Calculated properties

When Zr2N2Te (space group P63/mmc) is calculated with r2SCAN (remark: without LO-TO splitting), the top optical phonon is 599 cm-1.
We ran MACE-MPA-0 (machine-learned potential) on Ir7Hf (space group Fm-3m) (remark: without LO-TO splitting) and found that its top optical phonon is 174 cm-1.
When Cu3Ti2 (space group C2/m) (on the lattice of Ti2Pd3) is calculated with r2SCAN (remark: without LO-TO splitting), the top optical phonon is 251 cm-1.
We ran LDA on CdHe2SnF6 (space group Fm-3m) (remark: without LO-TO splitting) and found that its top optical phonon is 650 cm-1.
We ran r2SCAN on γ-Ge3N4 (space group Fd-3m) (remark: without LO-TO splitting) and found that its top optical phonon is 853 cm-1. In experiments on it, the highest zone-centre phonon is 856 cm⁻¹ (powder, Raman spectroscopy).
When Zn3Pt (space group P63/mmc) is calculated with PET-MAD-S 1.6 (machine-learned potential) (remark: without LO-TO splitting), the top optical phonon is 219 cm-1.
We ran PBEsol+D3(BJ) on Al2CaS4 (space group R-3m) (+3% shear strain between [1-100] and [0001]) (remark: without LO-TO splitting) and found that its top optical phonon is 596 cm-1.
We ran r2SCAN on HgMg3S3Te (space group Pmm2) (remark: without LO-TO splitting) and found that its top optical phonon is 354 cm-1.
When Sc3FeN (space group Pm-3m) is calculated with r2SCAN (remark: without LO-TO splitting), the top optical phonon is 454 cm-1.
We ran PET-MAD-S 1.6 (machine-learned potential) on BaMgTe2 (space group R-3m) (remark: without LO-TO splitting) and found that its top optical phonon is 207 cm-1.
When CuNi7 (space group Fm-3m) (on the lattice of Ni7Ag) is calculated with r2SCAN (remark: without LO-TO splitting), the top optical phonon is 260 cm-1.
When Zn2Cu2Ca3P4 (space group P-3m1) (-4.5% uniaxial strain along [0001]) is calculated with PET-MAD-S 1.6 (machine-learned potential) (remark: without LO-TO splitting), the top optical phonon is 325 cm-1.
We ran r2SCAN on Ti3La4O12 (space group R-3) (remark: without LO-TO splitting) and found that its top optical phonon is 756 cm-1.
We ran HISS on Sn2Hf (space group Cmcm) (remark: without LO-TO splitting) and found that its top optical phonon is 188 cm-1.
We ran r2SCAN on LiNaSO4 (space group I-4) (remark: without LO-TO splitting) and found that its top optical phonon is 1116 cm-1.
When Co2NbZr2 (space group Immm) (+3.6% biaxial strain in the (001) plane, other dimensions held) is calculated with PBEsol (remark: without LO-TO splitting), the top optical phonon is 210 cm-1.